Simulation summary

| crystal | space group | system | observed | method | remark | result |
|---|---|---|---|---|---|---|
| Cd4ZnS5 | R3m | (11-20) surface | - | r2SCAN+rVV10 | - | ionization potential (IP) 6.28 eV |
| scheelite-type HfSiO4 | I41/a | - | density = 7.76 g/cm³ (scheelite type) | r2SCAN | - | density ρ 7.71 g/cc; energy relative to competing phases 71 meV per atom; E_coh 7.11 eV atom⁻¹ |
| Ag2MnSiS4 | I-4 | - | - | r2SCAN | - | largest d_33 over all crystal orientations 9.0 pC/N; maximum longitudinal piezoelectric stress coefficient 0.34 C/m²; maximum effective transverse piezoelectric coefficient e31,f 0.44 C/m²; hydrostatic piezoelectric coefficient d_h 0.0 pC/N; highest piezoelectric charge constant in shear 20.3 pC/N |
| ordered Mg0.25Zn0.75O | Cm | - | - | B3LYP, of the electrons alone, at long wavelengths | - | linear birefringence 0.015; real part of the refractive index 1.867 |
| Y2CrO6 | I-42m | - | - | r2SCAN+U | - | optical dielectric constant 4.06; lowest optical phonon frequency at Γ 74 1/cm; highest Γ-point phonon frequency including LO–TO splitting 1050 1/cm; maximum principal refractive index n_max 2.02; average frequency ω_avg of the polar lattice vibrations 137 1/cm |
| chalcopyrite MgSiP2 | I-42d | - | band gap = 2.34 eV (chalcopyrite, UV-vis-NIR transmittance), density = 2.29 g/cm³ (chalcopyrite, from lattice constants) | HSEsol | - | calculated smallest valence-to-conduction band separation at the same k-point 1.85 eV; density ρ 2.32 g/cc; energy relative to competing phases -65 meV per atom |
| Th3P4-type La3Te4 | - | - | - | PBEsol | - | density ρ 7.13 g/cc; energy relative to competing phases -17 meV per atom; density of states at the Fermi level 0.89 per eV per atom |
| BaGaF5 | P212121 | - | - | an optimally tuned hybrid (PBE-based, with a spin-orbit correction) | - | excess of the minimum direct energy gap over E_g as predicted by the optimally tuned hybrid 0.00 eV |
| PrSi2 | I41/amd | - | - | r2SCAN | 4f moments left out | magnetic moment 0.00 μB/atom |
| D03 Ta3W | - | - | - | Eliashberg theory (on r2SCAN's linear response, with PBEsol's spin-orbit correction) | - | clean-limit coherence length (r2SCAN, with any SOC correction) 185 nm; electron–phonon coupling constant times mean square phonon energy (r2SCAN, including any spin–orbit correction) 158 meV²; r2SCAN logarithmically averaged phonon energy ħω_log, with the spin-orbit coupling correction if any 13.9 meV |
| CaCr4C4 | I4/m | - | - | r2SCAN | - | formation energy -0.07 eV atom⁻¹ |
| ZnMnCl4 | P21/c | - | - | r2SCAN+U+rVV10 | - | rigidity modulus 12 GPa; tensile modulus 31 GPa |